Computed values

GFN1-xTB (tight binding) predicts that WMo$_3$S$_8$ (P$\bar{6}$m2) (remark: doubtful: it relaxed to a cell whose proportions differ from the given one's by over 8%) has a volume per atom of 17.6 A^3/atom.
PET-MAD-S 1.6 (machine-learned potential) gives Sc$_2$InN$_3$ (I4/mmm) a bulk modulus B of 189 GPa.
GGA-PBE gives Sc4InN5 (C2/m) a volume per atom of 11.8 A^3/atom.
GGA-PBEsol predicts that ZrCoBi (F-43m) (+1.5% uniaxial strain along [110], other dimensions held) (remark: without LO-TO splitting) has a maximum zone-center phonon frequency (no LO-TO splitting) of 219 cm^-1.
rev-vdW-DF2 gives MnNi2SnS6 (Cm) (+1.5% biaxial strain in the (001) plane) a computed E$_g$ of 0.00 eV.
PET-OMAD-S (machine-learned potential) predicts that CoNiSi$_2$ (P2$_1$) (uniaxial strain ∥ [100]: -3.6%) has a volume per atom of 10.7 A^3/atom.
MACE-MPA-0 (machine-learned potential) predicts that CdZn$_3$Se$_4$ (P$\bar{4}$3m) (+0.8% isotropic strain within the (001) plane) has a volume per atom of 25.4 A^3/atom.
GGA-PBEsol gives Cd$_2$SeS (P$\bar{4}$m2) (uniaxial strain ∥ [100]: -1%) an effective mass of electrons of 0.08 mₑ.
GGA-PBEsol gives LaTaO$_4$ (P2$_1$/c) (remark: doubtful) an effective mass of electrons of 0.63 mₑ.
GGA-PBEsol predicts that Pb$_3$CGe$_2$ (Cm) has an average distance from the Pb site to its first coordination shell of 2.520 Å.
GGA-PBEsol predicts that Ni$_3$AgAl$_4$ (Cmmm) (-1.5% isotropic strain within the (001) plane) (remark: doubtful) has a strain energy of 3.138 meV atom⁻¹.
optB88-vdW predicts that LiNb$_2$O$_5$ (Cmmm) (uniaxial strain ∥ [010]: +2.25%) has a density of electronic states g(E) within roughly 0.2 eV on either side of the Fermi level of 0.232 states/eV per atom, a strain energy of 5.201 meV atom⁻¹ and a σ (uniaxial, tension positive) of 5.286 GPa.
vdW-DF-cx gives fluorite-type SnO$_2$ (remark: without LO-TO splitting) a maximum zone-center phonon frequency (no LO-TO splitting) of 518 cm^-1. Experiment gives SnO2 (rutile, P42/mnm) a highest zone-centre phonon of 779.5 cm⁻¹ (powder, 80 K, Raman spectroscopy).
PBE+D3(BJ) gives demicheleite-(Br) (BiSBr) (+3% isotropic strain within the (100) plane) a cell length a of 7.952 Å, a unit cell dimension b of 4.176 Å, a cell length c of 10.02 Å, a calculated density of 6.407 g/cc, a ⟨d$_{NN}$⟩ of 2.767 Å and a smallest first-neighbour distance of bismuth of 2.619 Å. Experimentally, BiSBr (Pnma) has a = 8.155, b = 4.064, c = 9.86 Å (powder X-ray diffraction, on the paper's own axes). Experimentally, unstrained BiSBr (Pnma) has a density of 6.83 g/cm³ (298 K, X-ray).
LDA (VWN) gives wurtzite BN (uniaxial strain ∥ [11$\bar{2}$0]: -1.6%) a computed E$_g$ of 4.86 eV. Measurements on unstrained BN (hexagonal, P63/mmc) find a band gap of 6.4 eV (approximate).
GGA-PBE gives HfZr2TiO8 (I-42m) (-0.8% uniaxial strain along [001]) a volume per atom of 11.2 A^3/atom.
LDA gives Sc$_3$TiN$_4$ (Pm$\bar{3}$m) (+1.5% isotropic strain within the (110) plane) a density of electronic states g(E) within roughly 0.2 eV on either side of the Fermi level of 0.173 states/eV per atom.
AM05 gives Pt$_2$Ga$_3$ (P$\bar{3}$m1) a volume per atom of 16.4 A^3/atom. In experiments on it, the volume is 15.95 Å³/atom (diffraction).
GGA-PBEsol gives B2 AuZn (Pm$\bar{3}$m) a volume per atom of 15.2 A^3/atom. As measured, AuZn (Pm-3m) has a volume of 15.58 Å³/atom (diffraction).
GGA-PBE predicts that Al$_3$PAsSb (Cm) has an effective mass of electrons of 0.34 mₑ.
r²SCAN predicts that Bi$_2$IrCoO$_6$ (P4mm) (remark: doubtful: it includes the strain energy of another functional's geometry) has a formation energy of -0.98 eV atom⁻¹.
PET-OMat-S (machine-learned potential) predicts that In$_3$Ga$_2$AlN$_6$ (P3m1) (uniaxial strain ∥ [11$\bar{2}$0]: +1.5%) has a strain energy of 1.832 meV atom⁻¹ and a σ (uniaxial, tension positive) of 2.828 GPa.
GFN1-xTB (tight binding) predicts that Sn$_2$SiGe$_3$ (Cm) (uniaxial strain ∥ [010]: +1.5%) has a volume per atom of 26.4 A^3/atom.
PBE+D3(BJ) predicts that Ti$_2$Mo$_2$S$_3$Se$_5$ (P3m1) has a calculated density of 5.580 g/cc, a ⟨d$_{NN}$⟩ of 2.473 Å, a cell length a of 3.300 Å, a cell length c of 24.58 Å and a ⟨d$_{NN}$⟩ (Ti site, 6-fold coordination) of 2.501 Å.
GGA-PBE predicts that FeCr$_2$S$_2$Se$_2$ (C2/m) (+0.8% isotropic strain within the (001) plane) has a longest Se bond length in the first coordination shell of 2.542 Å and a lattice strain perpendicular to the (001) planes of -0.518 %.
SevenNet-0 (machine-learned potential) gives ScTi$_6$Sn$_6$ (P6/mmm) a volume per atom of 20.9 A^3/atom.
GGA-PBEsol predicts that W$_2$N (I4$_1$/amd) has a formation energy of -0.22 eV atom⁻¹. When W2N (Fm-3m) is measured, the formation enthalpy is -17 kcal/mol (298 K).
GGA-PBE predicts that InGa$_2$P$_2$Sb (P3m1) (at the lattice parameters of InGa$_2$As$_2$Sb) has a computed E$_g$ of 0.00 eV.
r²SCAN gives TaCu (Pm$\bar{3}$m) (initial space group P4/mmm) a formation energy of 0.20 eV atom⁻¹.
GGA-PBE predicts that ScBa$_2$TaO$_6$ (Amm2) has a reciprocal of the direction-averaged inverse hole effective mass of 1.647 mₑ.
GGA-PBE gives goethite (HFeO$_2$) (Pnma) (+1.5% isotropic strain within the (001) plane) (remark: not the ground state) a total magnetic moment per atom of 1.13 μ_B/atom.
PET-OMat-S (machine-learned potential) predicts that PtCo$_2$NiSi$_4$ (Pm) has a min. optical phonon freq. at Γ (imag. as negative) of 114.2 cm^-1.